Relaxed structures from a DFT study of Pt on Mg's site in MgAl2O4 (Fd-3m)

They can include metastable forms and reference structures, such as a clean host or a free molecule. Learned potentials proposed many of the starting structures, and made any amorphous part.

A periodic cell (Al24Mg11O48Pt, charge +4), relaxed in DD-RSH-CAM with forces of up to 0.42 eV/Å left:
84
Lattice="-8.0847 -4.0424 4.0424 -4.0424 4.0424 8.0847 -4.0424 8.0847 -4.0424" pbc="T T T"
Al -4.025 6.006 -2.13
O -5.908 6.235 -2.004
O -4.106 6.293 -0.271
O -5.872 8.03 -0.219
Al -5.987 6.106 -0.088
Al -2.196 2.069 0.009
O -9.821 3.78 0.027
Al -7.939 4.035 0.022
O -4.024 1.914 0.137
O -6.097 4.208 0.09
O -7.886 5.97 0.138
Pt -11.208 5.008 0.328
Mg -7.051 9.097 0.989
Mg -7.049 1.023 1.063
O -12.114 4.061 1.745
O -10.367 6.021 1.799
O -3.987 0.128 1.939
O -10.222 1.867 1.859
O -2.196 1.937 1.908
O -7.88 4.214 1.906
O -6.017 5.995 1.871
Al -2.11 0.043 1.966
Al -4.074 2.023 2.027
Al -5.997 4.069 1.992
Al -7.81 6.081 2
O -8.267 7.891 2.043
O -4.109 3.974 2.094
O -8.213 -0.107 2.162
O -5.938 2.197 2.161
O -6.311 -2.251 2.656
Mg -9.127 3.097 2.948
Mg -4.951 7.065 3.083
Mg -5.005 -0.914 3.193
O -8.26 6.14 3.815
O -10.038 7.903 3.817
O -10.063 -0.075 3.888
O -5.876 4.01 3.943
Al -4.023 4.053 3.883
Al -6.08 2.112 4.045
O -4.139 2.21 3.968
Al -8.101 8.041 3.989
O -8.396 -1.723 4.062
Al -8.153 0.168 4.052
O -8.001 2.017 4.143
Al -12.1 4.096 4.084
O -10.23 4.201 4.131
O -11.996 5.972 4.136
Al -10.115 6.058 4.147
O -6.177 8.113 4.131
O -7.954 9.9 4.091
O -6.228 0.221 4.171
Mg -11.156 1.08 4.944
Mg -7.113 5.048 5.048
Mg -11.123 9.084 5.028
O -8.016 0.203 5.948
O -12.004 4.166 5.948
O -8.004 8.159 5.888
Al -6.118 0.154 6.019
O -6.21 1.991 5.96
Al -8.114 2.09 6.04
O -10.221 5.96 5.967
O -10.046 2.145 6.133
Al -10.119 4.061 6.058
Al -12.107 6.057 6.093
Al -14.065 8.017 6.117
Al -6.105 8.071 6.054
O -8.257 3.953 6.197
O -14.012 6.168 6.193
O -5.981 6.169 6.192
O -12.223 7.985 6.214
Mg -9.108 -0.997 7.054
Mg -9.096 7.081 7.062
Mg -5.177 2.966 7.236
Al -10.107 2.02 7.925
O -8.266 2.126 7.992
O -10.053 3.871 8.006
O -12.19 6.153 7.972
Al -8.159 4.051 8.107
Al -14.101 5.916 8.078
O -6.286 4.199 8.203
O -10.257 0.163 8.345
O -11.946 1.853 8.361
Al -12.217 2.101 10.162
O -11.931 0.196 10.728

A periodic cell (Al24Mg11O48Pt, charge +3, net moment 1 μB), relaxed in DD-RSH-CAM with forces of up to 0.23 eV/Å left:
84
Lattice="-8.0847 -4.0424 4.0424 -4.0424 4.0424 8.0847 -4.0424 8.0847 -4.0424" pbc="T T T"
Al -4.022 6.021 -2.115
O -5.903 6.235 -2.005
O -4.126 6.27 -0.252
O -5.895 8.022 -0.212
Al -6.011 6.101 -0.065
Al -2.179 2.062 0.021
Al -7.934 4.026 0
O -4.016 1.918 0.126
O -9.828 3.779 0.066
O -6.097 4.187 0.079
O -7.881 5.949 0.085
Pt -11.122 5.07 0.43
Mg -7.049 9.1 0.999
Mg -7.054 1.022 1.061
O -3.98 0.137 1.93
O -10.214 1.852 1.874
O -2.207 1.949 1.914
O -12.12 4.067 1.859
O -7.895 4.174 1.882
O -6.106 5.983 1.867
O -10.13 6.07 1.869
Al -8.016 6.055 1.949
Al -2.076 0.048 1.969
Al -4.079 2.03 2.023
Al -6.029 4.088 1.994
O -4.124 3.989 2.095
O -8.247 7.928 2.05
O -8.201 -0.122 2.174
O -5.938 2.199 2.163
O -6.285 -2.228 2.672
Mg -9.128 3.091 2.945
Mg -4.997 7.05 3.044
Mg -4.987 -0.901 3.196
O -8.266 6.142 3.82
O -10.038 7.92 3.827
O -10.047 -0.083 3.894
Al -4.03 4.06 3.883
O -4.135 2.216 3.969
O -5.882 4.012 3.954
Al -12.108 4.093 4.022
Al -10.15 6.047 4.017
Al -8.105 8.035 3.982
O -8.37 -1.733 4.132
Al -8.14 0.171 4.052
O -7.998 2.019 4.143
Al -6.073 2.108 4.059
O -10.243 4.182 4.112
O -12.033 5.969 4.142
O -6.169 8.113 4.138
O -7.947 9.911 4.109
O -6.226 0.224 4.159
Mg -11.154 1.075 4.942
Mg -7.12 5.069 5.04
Mg -11.119 9.084 5.029
O -8.022 0.206 5.945
O -12.017 4.152 5.926
O -10.232 5.953 5.916
O -7.993 8.153 5.891
Al -6.115 0.062 6.008
O -6.205 1.972 5.96
Al -8.096 2.084 6.044
Al -10.126 4.072 6.026
O -10.043 2.148 6.126
Al -12.11 6.049 6.063
Al -14.085 8.037 6.132
Al -6.099 8.064 6.055
O -8.252 3.954 6.193
O -14.028 6.184 6.207
O -5.957 6.16 6.213
O -12.237 7.981 6.205
Mg -9.103 -0.993 7.048
Mg -9.108 7.064 7.031
Mg -5.154 2.971 7.223
Al -10.111 2.033 7.914
O -8.267 2.13 7.993
O -10.049 3.881 7.999
O -12.193 6.147 7.957
Al -8.153 4.054 8.105
Al -14.108 5.918 8.085
O -6.271 4.199 8.207
O -10.263 0.176 8.347
O -11.95 1.862 8.357
Al -12.189 2.081 10.178
O -11.91 0.229 10.752

A periodic cell (Al24Mg11O48Pt, charge +2, net moment 2 μB), relaxed in DD-RSH-CAM with forces of up to 0.21 eV/Å left:
84
Lattice="-8.0847 -4.0424 4.0424 -4.0424 4.0424 8.0847 -4.0424 8.0847 -4.0424" pbc="T T T"
Al -4.028 6.02 -2.028
O -5.916 6.207 -1.923
O -9.992 4.002 -0.108
O -4.128 6.215 -0.145
O -5.927 7.989 -0.128
Al -2.117 1.994 -0.019
Al -8.014 4.065 0.002
Al -6.034 6.082 -0.012
O -3.956 1.893 0.112
O -6.147 4.178 0.1
O -7.951 5.961 0.12
Mg -7.08 1.006 1.008
Pt -11.115 5.226 1.008
Mg -7.072 9.099 1.013
O -3.946 0.106 1.904
O -10.218 1.907 1.905
O -2.141 1.896 1.885
O -7.931 4.161 1.901
O -6.138 5.959 1.894
Al -2.082 0.01 2.013
Al -4.062 2.009 2.019
Al -6.035 4.033 2.012
Al -7.983 6.052 2.031
O -5.957 2.124 2.135
O -4.149 3.909 2.116
O -12.231 4.003 2.13
O -8.219 7.945 2.125
O -8.19 -0.149 2.155
O -9.909 6.014 2.213
Mg -5.053 -1.02 3.015
Mg -9.095 3.063 3.028
Mg -5.041 7.073 3.032
O -8.28 -2.082 3.843
O -9.968 -0.149 3.933
O -4.163 2.116 3.92
O -5.941 3.929 3.913
O -8.189 6.177 3.934
O -9.997 7.946 3.904
Al -8.099 0.09 4.024
Al -6.058 2.044 4.027
Al -4.04 4.022 4.013
Al -8.08 8.07 4.042
Al -12.121 4.066 4.109
Al -10.092 6.052 4.139
O -6.202 0.061 4.175
O -7.968 1.923 4.153
O -10.222 4.161 4.191
O -12.002 5.961 4.172
O -6.174 8.187 4.157
O -7.963 9.992 4.159
Mg -11.114 1.007 5.042
Mg -7.073 5.029 5.049
Mg -11.109 9.099 5.05
O -7.948 0.062 5.921
O -6.182 1.922 5.94
O -3.927 4.142 5.912
O -7.965 8.186 5.949
O -12.022 4.178 5.976
O -10.228 5.959 5.984
Al -6.051 0.091 6.072
Al -8.095 2.043 6.065
Al -10.111 4.033 6.086
Al -12.134 6.082 6.088
Al -6.06 8.063 6.062
O -9.987 2.124 6.166
O -8.209 3.929 6.182
O -14.046 6.206 6.207
O -5.956 6.169 6.166
O -12.25 7.989 6.195
Mg -9.107 -1.02 7.07
Mg -5.05 3.05 7.072
Mg -9.09 7.073 7.082
O -8.203 2.116 7.959
O -10.006 3.909 7.973
O -12.267 6.215 7.993
Al -10.104 2.009 8.061
Al -8.11 4.022 8.082
Al -14.15 6.02 8.094
O -10.218 0.106 8.177
O -12.011 1.893 8.166
O -6.21 4.142 8.196
Al -10.11 0.01 10.041
O -10.238 1.896 9.981
Al -12.141 1.994 10.006

A periodic cell (Al24Mg11O48Pt, charge +1, net moment 3 μB), relaxed in DD-RSH-CAM:
84
Lattice="-8.0847 -4.0424 4.0424 -4.0424 4.0424 8.0847 -4.0424 8.0847 -4.0424" pbc="T T T"
Al -4.049 6.009 -2.018
O -5.951 6.171 -1.907
O -9.957 3.888 -0.153
O -4.157 6.172 -0.117
O -5.951 7.963 -0.115
Al -2.072 2.02 -0.008
Al -8.036 4.032 -0.008
Al -6.06 6.059 -0.003
O -3.941 1.899 0.115
O -6.167 4.153 0.112
O -7.975 5.942 0.115
Mg -7.071 1.006 1.008
Pt -11.118 5.048 1.007
Mg -7.077 9.093 1.005
O -3.942 0.11 1.905
O -10.225 1.905 1.9
O -2.133 1.896 1.899
O -7.974 4.159 1.898
O -6.166 5.944 1.902
Al -2.074 -0.01 2.024
Al -4.052 2.019 2.022
Al -6.056 4.034 2.022
Al -8.036 6.065 2.023
O -8.203 -0.118 2.13
O -5.954 2.133 2.134
O -4.155 3.921 2.13
O -8.198 7.968 2.135
O -12.278 3.888 2.168
O -9.959 6.211 2.166
Mg -5.058 -1.014 3.028
Mg -9.096 3.031 3.029
Mg -5.049 7.065 3.029
O -8.235 -1.876 3.89
O -9.995 -0.118 3.922
O -4.158 2.131 3.925
O -5.948 3.929 3.923
O -8.2 6.174 3.925
O -9.99 7.968 3.927
Al -8.091 0.048 4.034
Al -6.062 2.027 4.036
Al -4.045 4.034 4.03
Al -8.086 8.075 4.039
Al -12.133 4.032 4.089
O -12.01 5.942 4.15
Al -10.102 6.065 4.089
O -6.184 0.11 4.158
O -7.971 1.917 4.154
O -10.226 4.159 4.15
O -6.178 8.18 4.153
O -7.967 9.99 4.158
Mg -7.075 5.045 5.05
Mg -11.12 9.093 5.048
Mg -11.117 1.006 5.054
O -7.967 0.11 5.941
O -6.18 1.917 5.945
O -3.923 4.155 5.948
O -7.971 8.18 5.947
O -12.013 4.153 5.958
O -10.223 5.944 5.959
Al -6.06 0.048 6.065
Al -8.089 2.027 6.063
Al -10.103 4.035 6.069
Al -12.128 6.059 6.064
Al -6.064 8.075 6.061
O -9.991 2.133 6.171
O -8.202 3.929 6.177
O -14.031 6.171 6.173
O -5.95 6.172 6.175
O -12.24 7.963 6.174
Mg -9.097 -1.014 7.066
Mg -5.055 3.031 7.07
Mg -9.096 7.065 7.076
O -8.2 2.131 7.966
O -9.995 3.921 7.97
O -12.242 6.172 7.967
Al -10.103 2.019 8.073
Al -8.095 4.034 8.08
Al -14.143 6.009 8.076
O -10.22 0.11 8.183
O -12.01 1.899 8.184
O -6.176 4.155 8.202
O -10.226 1.896 9.992
Al -10.101 -0.01 10.051
Al -12.132 2.02 10.053

A periodic cell (Al24Mg11O48Pt, net moment 2 μB), relaxed in DD-RSH-CAM with forces of up to 0.11 eV/Å left:
84
Lattice="-8.0847 -4.0424 4.0424 -4.0424 4.0424 8.0847 -4.0424 8.0847 -4.0424" pbc="T T T"
Al -4.041 6.06 -2.02
O -5.96 6.178 -1.9
O -9.944 3.892 -0.162
O -4.161 6.178 -0.104
O -5.955 7.972 -0.105
Al -2.081 2.021 -0.041
Al -8.06 4.043 -0.001
Al -6.06 6.067 0.001
O -3.95 1.898 0.106
O -6.164 4.157 0.116
O -7.965 5.948 0.129
Mg -7.07 1.008 0.996
Pt -11.114 5.186 1.008
Mg -7.068 9.099 1.012
O -3.941 0.102 1.901
O -10.221 1.918 1.902
O -2.143 1.899 1.89
O -7.944 4.153 1.915
O -6.156 5.947 1.914
Al -2.042 -0.004 2.019
Al -4.047 2.006 2.018
Al -6.056 4.027 2.02
Al -10.077 8.103 2.045
O -8.212 -0.099 2.108
O -5.948 2.116 2.133
O -4.157 3.912 2.13
Al -8.022 6.068 2.057
O -8.174 7.99 2.15
O -12.285 3.892 2.177
O -9.848 6.195 2.274
Mg -5.052 -1.032 3.029
Mg -9.107 3.049 3.016
Mg -5.055 7.086 3.034
O -8.341 -1.896 3.783
O -10.015 -0.099 3.91
O -4.158 2.117 3.921
O -5.946 3.908 3.923
O -9.973 7.99 3.948
Al -8.111 0.017 4.012
Al -6.063 2.008 4.037
Al -4.043 4.023 4.031
O -8.144 6.203 3.979
O -7.973 1.9 4.15
Al -12.124 4.043 4.062
Al -10.065 6.068 4.1
Al -8.069 8.098 4.053
O -6.17 8.218 4.149
O -6.187 0.078 4.162
O -10.208 4.153 4.178
O -11.994 5.948 4.157
O -7.965 10.003 4.158
Mg -7.073 5.022 5.049
Mg -11.127 1.008 5.053
Mg -11.111 9.099 5.054
O -7.961 0.078 5.935
O -6.174 1.9 5.948
O -3.936 4.149 5.921
O -12.006 4.157 5.958
O -10.208 5.947 5.966
Al -6.075 8.096 6.047
O -7.973 8.218 5.953
Al -8.086 2.008 6.059
Al -10.103 4.027 6.067
Al -12.121 6.067 6.063
O -6.001 6.2 6.121
O -9.99 2.117 6.175
O -8.2 3.908 6.176
O -14.022 6.179 6.163
O -12.227 7.972 6.168
Mg -9.094 -1.032 7.07
Mg -5.038 3.048 7.085
Mg -9.088 7.086 7.068
O -8.202 2.117 7.964
O -9.993 3.911 7.965
O -12.226 6.178 7.962
Al -10.105 2.006 8.075
Al -8.092 4.023 8.079
Al -14.143 6.06 8.081
O -10.221 0.102 8.181
O -12.016 1.898 8.173
O -6.203 4.149 8.186
O -10.232 1.899 9.98
Al -12.164 2.021 10.042
Al -10.103 -0.004 10.081

A periodic cell (Al24Mg11O48Pt, charge -1, net moment 1 μB), relaxed in DD-RSH-CAM with forces of up to 0.11 eV/Å left:
84
Lattice="-8.0847 -4.0424 4.0424 -4.0424 4.0424 8.0847 -4.0424 8.0847 -4.0424" pbc="T T T"
Al -4.042 6.09 -2.044
Al -6.055 8.077 -2.019
O -5.969 6.149 -1.916
O -9.764 3.752 -0.145
O -4.166 6.156 -0.107
O -5.971 7.961 -0.1
Al -2.078 2.066 0.001
Al -7.982 3.999 -0.019
Al -6.047 6.067 -0.014
O -3.949 1.916 0.11
O -6.129 4.138 0.109
O -7.918 5.928 0.103
Pt -10.974 5.184 0.518
Mg -7.017 1.003 1.009
Mg -7.062 9.104 0.994
O -3.95 0.105 1.916
O -10.206 1.895 1.876
O -2.171 1.918 1.909
O -7.915 4.147 1.899
O -6.151 5.945 1.904
Al -4.043 2.012 2.035
Al -6.036 4.052 2.024
Al -8.065 6.066 1.999
O -8.196 -0.08 2.103
O -5.93 2.149 2.143
O -4.145 3.936 2.14
O -8.167 7.994 2.118
O -12.32 3.857 2.193
O -9.921 6.243 2.151
Mg -9.119 3.07 2.965
Mg -5.03 7.083 3.001
Mg -5.103 -1.074 3.094
O -8.377 -1.69 3.931
O -10.065 -0.03 3.887
O -4.145 2.156 3.936
O -5.924 3.945 3.935
O -8.17 6.19 3.912
O -9.973 7.992 3.908
Al -8.119 0.098 4.03
Al -6.049 2.049 4.047
Al -12.122 4.036 3.998
Al -4.016 4.051 4.032
Al -10.091 6.061 3.998
Al -8.076 8.096 4.016
O -6.181 0.175 4.146
O -7.974 1.964 4.14
O -10.202 4.156 4.134
O -11.992 5.948 4.133
O -6.155 8.186 4.131
O -7.941 9.989 4.126
Mg -7.069 5.063 5.035
Mg -11.101 9.103 5.02
Mg -11.134 1.039 5.061
O -7.967 0.171 5.939
O -6.158 1.948 5.949
O -11.985 4.143 5.913
O -10.184 5.945 5.909
O -7.972 8.207 5.911
Al -6.048 0.018 6.045
Al -10.086 4.049 6.032
O -3.887 4.188 5.955
Al -12.085 6.042 6.027
Al -14.082 8.069 6.021
Al -6.079 8.106 6.05
Al -8.063 2.052 6.057
O -13.99 6.158 6.137
O -12.185 7.952 6.129
O -9.979 2.147 6.166
O -8.185 3.943 6.165
O -5.962 6.201 6.151
Mg -9.048 -1.038 7.013
Mg -9.079 7.08 7.035
Mg -5.017 3.075 7.102
O -8.18 2.148 7.949
O -9.973 3.933 7.945
O -12.136 6.104 7.913
Al -10.084 2.026 8.054
Al -8.081 4.044 8.091
Al -14.092 6.008 8.063
O -10.192 0.102 8.166
O -12.001 1.912 8.175
O -6.194 4.179 8.193
O -10.193 1.919 9.914
Al -12.128 2.067 10.079

A periodic cell (Al24Mg11O48Pt, charge -2), relaxed in DD-RSH-CAM with forces of up to 0.43 eV/Å left:
84
Lattice="-8.0847 -4.0424 4.0424 -4.0424 4.0424 8.0847 -4.0424 8.0847 -4.0424" pbc="T T T"
Al -4.029 6.083 -1.999
Al -6.101 8.037 -1.99
O -5.981 6.13 -1.861
O -9.915 3.844 -0.203
O -4.148 6.142 -0.075
O -5.977 7.952 -0.078
Al -2.096 1.912 -0.026
Al -8.109 4.045 -0.009
Al -6.068 6.059 0.008
O -3.98 1.888 0.112
O -6.19 4.156 0.117
O -7.968 5.958 0.132
Mg -7.081 9.139 0.981
Mg -7.081 0.978 1.056
O -2.201 1.846 1.896
O -7.968 4.183 1.915
O -6.177 5.959 1.911
Al -10.068 -0.027 2.049
O -4.055 0.086 1.972
O -10.165 1.867 1.951
Al -4.081 1.978 2.02
Al -6.069 4.049 2.001
Al -8.071 6.105 2.024
O -5.974 2.163 2.129
O -4.156 3.921 2.075
O -8.13 -0.221 2.223
O -12.319 3.844 2.201
O -9.903 6.333 2.215
O -8.13 8.046 2.178
Mg -9.101 3.069 3.016
Mg -5.049 7.091 3.009
Mg -5.224 -1.084 3.147
O -8.55 -2.68 3.566
O -4.135 2.16 3.87
O -5.932 3.97 3.888
Al -3.963 4.012 3.943
O -8.18 6.215 3.937
O -9.893 -0.221 3.987
Al -12.126 4.045 4.007
Al -10.093 6.105 4.046
O -9.938 8.045 3.986
Al -6.026 2.123 4.082
O -10.202 4.183 4.149
O -11.985 5.958 4.149
Al -8.045 8.127 4.072
Al -7.95 0.024 4.167
O -6.051 0.32 4.231
O -7.947 1.965 4.17
O -6.132 8.22 4.174
O -7.929 10.018 4.187
Pt -7.239 -2.244 4.877
Mg -11.061 0.978 5.036
Mg -7.104 5.038 5.013
Mg -11.135 9.139 5.036
O -3.837 4.026 5.748
O -12 4.156 5.926
O -10.206 5.959 5.94
O -6.105 2.081 6.012
Al -10.116 4.049 6.048
Al -12.109 6.059 6.048
Al -14.107 8.037 6.015
O -7.943 8.22 5.985
Al -5.985 0.161 6.132
O -7.886 0.32 6.066
Al -8.035 2.123 6.091
O -9.988 2.163 6.142
O -13.978 6.13 6.135
O -6.054 6.218 6.063
O -12.195 7.953 6.14
O -8.229 3.969 6.185
Mg -8.97 -1.084 6.893
Mg -9.107 7.091 7.068
Mg -4.912 3.3 7.205
Al -10.097 1.978 8.036
O -8.247 2.16 7.982
O -10.042 3.921 7.961
O -12.191 6.142 7.969
O -10.145 0.085 8.061
O -12.004 1.888 8.137
Al -14.116 6.084 8.088
Al -8.173 4.012 8.153
O -6.369 4.026 8.28
O -10.221 1.846 9.916
Al -12.142 1.912 10.021

A periodic cell (Al24Mg11O48Pt, charge +4, net moment 2 μB), relaxed in DD-RSH-CAM:
84
Lattice="-8.0847 -4.0424 4.0424 -4.0424 4.0424 8.0847 -4.0424 8.0847 -4.0424" pbc="T T T"
Al -4.018 6.033 -2.124
O -5.906 6.237 -1.998
O -4.108 6.291 -0.259
O -5.875 8.034 -0.216
Al -5.996 6.111 -0.078
Al -2.196 2.065 0.012
O -9.84 3.766 0.02
Al -7.945 4.034 0.012
O -4.021 1.914 0.136
O -6.103 4.208 0.09
O -7.895 5.964 0.118
Pt -11.189 5.01 0.31
Mg -7.059 9.088 0.988
Mg -7.053 1.021 1.062
O -10.22 5.986 1.68
O -12.132 4.045 1.779
O -3.978 0.131 1.937
O -10.213 1.864 1.866
O -2.194 1.946 1.909
O -7.886 4.193 1.897
O -6.063 5.993 1.872
Al -2.077 0.05 1.963
Al -4.073 2.021 2.026
Al -6.012 4.072 1.992
Al -7.887 6.061 1.986
O -4.12 3.976 2.088
O -8.279 7.898 2.052
O -8.202 -0.124 2.174
O -5.939 2.189 2.163
O -6.317 -2.253 2.644
Mg -9.124 3.096 2.954
Mg -4.972 7.062 3.058
Mg -5.001 -0.91 3.182
O -8.273 6.144 3.831
O -10.042 7.909 3.834
O -10.051 -0.079 3.894
O -5.88 4.01 3.945
Al -4.028 4.051 3.874
Al -6.075 2.114 4.046
O -4.141 2.208 3.967
Al -8.094 8.042 3.994
O -8.391 -1.737 4.117
Al -8.145 0.168 4.057
O -7.994 2.013 4.145
Al -12.095 4.104 4.052
O -10.225 4.228 4.115
O -11.986 5.984 4.147
O -6.174 8.111 4.135
O -7.951 9.902 4.093
O -6.224 0.202 4.191
Al -10.11 6.083 4.211
Mg -11.157 1.077 4.944
Mg -7.112 5.052 5.047
Mg -11.127 9.094 5.042
O -12.001 4.162 5.936
O -7.998 8.163 5.892
O -8.011 0.211 5.955
Al -6.118 0.176 6.043
O -6.211 2.003 5.961
Al -8.114 2.097 6.042
O -10.223 5.959 6.001
O -10.045 2.149 6.123
Al -10.124 4.059 6.066
Al -12.117 6.047 6.097
Al -14.071 8.003 6.099
Al -6.104 8.075 6.06
O -8.259 3.958 6.199
O -14.019 6.16 6.19
O -5.971 6.168 6.2
O -12.232 7.978 6.209
Mg -9.095 -0.998 7.053
Mg -9.088 7.094 7.075
Mg -5.171 2.972 7.238
Al -10.109 2.018 7.913
O -8.268 2.126 7.993
O -10.053 3.866 8.01
O -12.2 6.148 7.972
Al -8.156 4.05 8.114
Al -14.107 5.914 8.081
O -6.281 4.203 8.201
O -10.26 0.164 8.336
O -11.951 1.855 8.338
Al -12.219 2.093 10.126
O -11.941 0.21 10.708

A periodic cell (Al24Mg11O48Pt, charge +4, net moment 2 μB), relaxed in HSE06 with forces of up to 0.31 eV/Å left:
84
Lattice="-8.0847 -4.0424 4.0424 -4.0424 4.0424 8.0847 -4.0424 8.0847 -4.0424" pbc="T T T"
Al -4.021 6.029 -2.125
O -5.909 6.231 -2.007
O -4.106 6.283 -0.257
O -5.885 8.031 -0.209
Al -5.995 6.106 -0.077
Al -2.196 2.069 0.016
O -9.827 3.757 0.044
Al -7.929 4.026 0.007
O -4.028 1.919 0.138
O -6.087 4.201 0.087
O -7.892 5.956 0.098
Pt -11.151 5.036 0.357
Mg -7.056 9.083 0.993
Mg -7.048 1.022 1.072
O -10.191 6.011 1.679
O -12.135 4.044 1.79
O -3.982 0.13 1.941
O -10.213 1.862 1.867
O -2.191 1.948 1.92
O -7.892 4.183 1.897
O -6.067 5.996 1.873
Al -2.078 0.048 1.967
Al -4.074 2.026 2.034
Al -6.009 4.077 1.998
Al -7.912 6.056 1.972
O -8.279 7.902 2.038
O -4.112 3.982 2.096
O -8.204 -0.115 2.17
O -5.943 2.19 2.169
O -6.302 -2.24 2.645
Mg -9.128 3.091 2.945
Mg -4.965 7.051 3.06
Mg -4.992 -0.903 3.186
O -8.276 6.136 3.822
O -10.048 7.911 3.829
O -10.058 -0.071 3.896
Al -4.027 4.053 3.894
O -4.141 2.204 3.984
O -5.886 4.02 3.958
Al -12.102 4.099 4.042
Al -8.097 8.04 3.984
O -8.395 -1.729 4.13
Al -8.152 0.177 4.054
O -8.004 2.027 4.141
Al -6.081 2.118 4.055
O -10.227 4.219 4.097
O -11.998 5.984 4.131
O -6.174 8.096 4.127
O -7.949 9.909 4.082
O -6.229 0.204 4.173
Al -10.117 6.078 4.182
Mg -11.162 1.079 4.949
Mg -7.122 5.059 5.045
Mg -11.122 9.091 5.036
O -12.009 4.155 5.93
O -8.004 8.155 5.887
O -8.02 0.202 5.959
Al -6.124 0.156 6.031
O -6.209 2.003 5.966
Al -8.114 2.096 6.044
O -10.224 5.96 5.991
O -10.049 2.146 6.125
Al -10.126 4.059 6.064
Al -12.119 6.046 6.088
Al -14.072 8.011 6.104
Al -6.106 8.066 6.054
O -8.256 3.965 6.197
O -14.025 6.16 6.186
O -5.975 6.158 6.2
O -12.224 7.978 6.203
Mg -9.109 -0.988 7.059
Mg -9.088 7.085 7.065
Mg -5.166 2.978 7.229
Al -10.11 2.019 7.928
O -8.263 2.125 8
O -10.059 3.873 8.017
O -12.19 6.14 7.973
Al -8.156 4.054 8.116
Al -14.103 5.903 8.077
O -6.274 4.206 8.198
O -10.253 0.16 8.335
O -11.953 1.859 8.343
Al -12.214 2.093 10.138
O -11.923 0.221 10.713

A periodic cell (Al24Mg11O48Pt, net moment 2 μB), relaxed in HSE06:
84
Lattice="-8.0847 -4.0424 4.0424 -4.0424 4.0424 8.0847 -4.0424 8.0847 -4.0424" pbc="T T T"
Al -4.064 6.054 -1.996
O -5.973 6.161 -1.892
O -9.851 3.918 -0.254
O -4.163 6.16 -0.083
Al -2.044 2.021 0.006
Al -8.021 4.037 -0.031
Al -6.067 6.064 0.02
O -6.006 7.954 -0.05
O -3.944 1.911 0.112
O -6.152 4.149 0.116
O -7.958 5.945 0.117
Mg -7.06 1.007 1.014
Pt -11.116 4.898 1.012
Mg -7.096 9.11 1.023
O -3.966 0.104 1.924
O -10.227 1.939 1.9
O -2.16 1.909 1.92
O -7.97 4.148 1.903
O -6.17 5.945 1.928
Al -10.105 0.009 2.023
Al -4.056 2.026 2.025
Al -6.064 4.041 2.03
Al -8.066 6.06 2.026
O -8.199 -0.102 2.124
Al -2.091 -0.006 2.066
O -5.957 2.136 2.14
O -4.158 3.931 2.136
O -8.189 7.983 2.144
O -9.956 6.215 2.172
O -12.383 3.919 2.277
Mg -9.1 3.046 3.03
Mg -5.056 7.075 3.038
Mg -5.077 -1.045 3.06
O -8.235 -1.869 3.894
O -10.005 -0.1 3.928
O -4.163 2.137 3.934
O -5.951 3.931 3.936
O -8.186 6.178 3.94
O -9.983 7.985 3.939
Al -8.084 0.02 4.044
Al -6.067 2.026 4.049
Al -4.038 4.041 4.038
Al -8.084 8.092 4.044
Al -12.159 4.036 4.107
Al -10.101 6.063 4.061
O -6.174 0.119 4.159
O -7.977 1.92 4.153
O -10.226 4.15 4.161
O -12.01 5.945 4.17
O -6.173 8.203 4.154
O -7.963 10.025 4.164
Mg -11.105 9.111 5.033
Mg -11.116 1.008 5.069
Mg -7.073 5.05 5.053
O -3.912 4.15 5.944
O -7.969 0.12 5.953
O -6.167 1.92 5.962
O -12.01 4.15 5.976
O -10.2 5.946 5.957
O -7.974 8.204 5.955
Al -6.06 0.017 6.068
Al -8.081 2.027 6.063
Al -10.096 4.043 6.067
Al -12.109 6.063 6.062
O -12.176 7.954 6.123
O -9.99 2.137 6.17
O -8.189 3.932 6.174
O -14.02 6.16 6.155
O -5.958 6.178 6.169
Mg -9.066 -1.043 7.051
Mg -5.047 3.058 7.082
Mg -9.09 7.075 7.07
O -8.192 2.14 7.968
O -9.994 3.931 7.972
O -12.209 6.16 7.967
Al -10.101 2.025 8.071
Al -8.093 4.044 8.087
Al -14.123 6.053 8.063
O -10.203 0.104 8.163
O -12.014 1.908 8.184
O -6.186 4.152 8.216
Al -10.061 -0.007 10.038
O -10.208 1.908 9.967
Al -12.122 2.02 10.085
